Cs3RbAs4O8 (Pm)
functional: r2SCAN
V/N: 22 Å^3/atom

ZrCl4 (P2/c)
functional: PBE+D3(BJ)
remark: doubtful
V/N: 27 Å^3/atom
experiment: volume 27.82 Å³/atom (diffraction)

beta-Sn (I4_1/amd)
functional: MACE-MPA-0 (machine-learned potential)
V/N: 28 Å^3/atom
experiment: volume 27.05 Å³/atom (diffraction)

MoCo3 (Pm-3m)
functional: PBEsol
V/N: 11 Å^3/atom
experiment: MoCo3 (P63/mmc): volume 11.69 Å³/atom (diffraction)

Mo4S5Te3 (Pm)
functional: PBE+D3(BJ)
V/N: 20 Å^3/atom

Sn2PbTe3 (C2/m)
functional: PET-OMat-S (machine-learned potential)
V/N: 34 Å^3/atom

InGa2As2Sb (P3m1)
functional: PBEsol
V/N: 27 Å^3/atom

In3NAsSb (P1)
functional: MACE-MPA-0 (machine-learned potential)
V/N: 26 Å^3/atom